Calculated properties

MACE-MPA-0 (machine-learned potential) run on trigonal Ag1 Au1 Pd2 Sn4 in P-3m1 finished: mean atomic volume = 22.3 A^3/atom
DFT-r2SCAN run on tetragonal Ge1 In2 N4 Zn1 in I-42m finished: mean atomic volume = 13.4 A^3/atom
DFT-PBEsol run on TiB in Pnma, -1.2% biaxial strain in the (010) plane finished: mean atomic volume = 10.2 A^3/atom [experimental value: unstrained TiB (Pnma): volume 10.67 Å³/atom (diffraction)]
r2SCAN-L run on trigonal Ag2 Au1 in P-3m1 finished: mean atomic volume = 17.8 A^3/atom
rev-vdW-DF2 run on tetragonal Ge1 Ni1 O2 in P4/nmm finished: mean atomic volume = 12.7 A^3/atom
rev-vdW-DF2 run on monoclinic Hf1 S6 Sn2 in C2/m finished: mean atomic volume = 22.9 A^3/atom
rev-vdW-DF2 run on rhombohedral tin diselenide in R-3m finished: mean atomic volume = 26.9 A^3/atom [experimental value: SnSe2 (P-3m1): volume 25.74 Å³/atom (diffraction)]
EAM (force field) run on TiCo6Pt5 in Cmmm finished: mean atomic volume = 13.0 A^3/atom